Relaxed structures from a DFT study of GaAs (F-43m) with Hg on 1.56% of the Ga sites (3.4×10²⁰ cm⁻³); periodic array of neutral dopants, at the undoped r2SCAN lattice

They can include metastable forms, forms that only their symmetry keeps from distorting, and reference structures, such as a clean host or a free molecule. Many lattices were held, and may come from another functional.

A doped cell (64 As, 63 Ga and 1 Hg atoms), relaxed in r2SCAN on the undoped crystal's lattice:
128
Lattice="0 11.336 11.336 11.336 0 11.336 11.336 11.336 0" pbc="T T T"
Hg 0 0 0
Ga 2.847 2.847 0.016
Ga 5.668 5.668 -0.001
Ga 8.489 8.489 0.016
As 4.265 4.265 1.419
As 7.071 7.071 1.419
As 1.489 1.489 1.489
As 9.847 9.847 1.489
Ga 2.847 0.016 2.847
Ga 0.016 2.847 2.847
Ga 5.668 2.835 2.835
Ga 2.835 5.668 2.835
Ga 8.501 5.668 2.835
Ga 5.668 8.501 2.835
Ga 11.32 8.489 2.847
Ga 8.489 11.32 2.847
As 12.752 9.92 4.244
As 9.92 12.752 4.244
As 4.265 1.419 4.265
As 1.419 4.265 4.265
As 7.085 4.251 4.251
As 4.251 7.085 4.251
As 9.917 7.071 4.265
As 7.071 9.917 4.265
Ga 5.668 -0.001 5.668
Ga 2.835 2.835 5.668
Ga 8.501 2.835 5.668
Ga -0.001 5.668 5.668
Ga 5.668 5.668 5.668
Ga 11.337 5.668 5.668
Ga 2.835 8.501 5.668
Ga 8.501 8.501 5.668
Ga 14.166 8.505 5.665
Ga 5.668 11.337 5.668
Ga 11.336 11.336 5.662
Ga 8.505 14.166 5.665
As 7.071 1.419 7.071
As 4.251 4.251 7.085
As 9.917 4.265 7.071
As 1.419 7.071 7.071
As 7.085 7.085 7.085
As 12.754 7.085 7.085
As 4.265 9.917 7.071
As 9.919 9.919 7.084
As 15.587 9.918 7.085
As 7.085 12.754 7.085
As 12.752 12.752 7.084
As 9.918 15.587 7.085
Ga 8.489 0.016 8.489
Ga 5.668 2.835 8.501
Ga 11.32 2.847 8.489
Ga 2.835 5.668 8.501
Ga 8.501 5.668 8.501
Ga 14.166 5.665 8.505
Ga 0.016 8.489 8.489
Ga 5.668 8.501 8.501
Ga 11.335 8.501 8.501
Ga 17.007 8.505 8.505
Ga 2.847 11.32 8.489
Ga 8.501 11.335 8.501
Ga 14.171 11.337 8.501
Ga 5.665 14.166 8.505
Ga 11.337 14.171 8.501
Ga 8.505 17.007 8.505
As 9.847 1.489 9.847
As 1.489 9.847 9.847
As 12.752 4.244 9.92
As 7.071 4.265 9.917
As 4.265 7.071 9.917
As 9.919 7.084 9.919
As 15.587 7.085 9.918
As 7.084 9.919 9.919
As 12.753 9.919 9.919
As 18.428 9.92 9.92
As 4.244 12.752 9.92
As 9.919 12.753 9.919
As 15.588 12.752 9.919
As 7.085 15.587 9.918
As 12.752 15.588 9.919
As 9.92 18.428 9.92
Ga 8.489 2.847 11.32
Ga 5.668 5.668 11.337
Ga 11.336 5.662 11.336
Ga 2.847 8.489 11.32
Ga 8.501 8.501 11.335
Ga 14.171 8.501 11.337
Ga 5.662 11.336 11.336
Ga 11.336 11.336 11.336
Ga 17.01 11.336 11.336
Ga 8.501 14.171 11.337
Ga 14.171 14.171 11.335
Ga 11.336 17.01 11.336
As 9.92 4.244 12.752
As 7.085 7.085 12.754
As 12.752 7.084 12.752
As 4.244 9.92 12.752
As 9.919 9.919 12.753
As 15.588 9.919 12.752
As 7.084 12.752 12.752
As 12.753 12.753 12.753
As 18.428 12.752 12.752
As 9.919 15.588 12.752
As 15.587 15.587 12.754
As 12.752 18.428 12.752
Ga 8.505 5.665 14.166
Ga 5.665 8.505 14.166
Ga 11.337 8.501 14.171
Ga 8.501 11.337 14.171
Ga 14.171 11.335 14.171
Ga 11.335 14.171 14.171
Ga 17.007 14.166 14.166
Ga 14.166 17.007 14.166
As 9.918 7.085 15.587
As 7.085 9.918 15.587
As 12.752 9.919 15.588
As 9.919 12.752 15.588
As 15.587 12.754 15.587
As 12.754 15.587 15.587
As 18.422 15.586 15.586
As 15.586 18.422 15.586
Ga 8.505 8.505 17.007
Ga 11.336 11.336 17.01
Ga 14.166 14.166 17.007
Ga 17.004 17.004 17.004
As 9.92 9.92 18.428
As 12.752 12.752 18.428
As 15.586 15.586 18.422
As 18.422 18.422 18.422
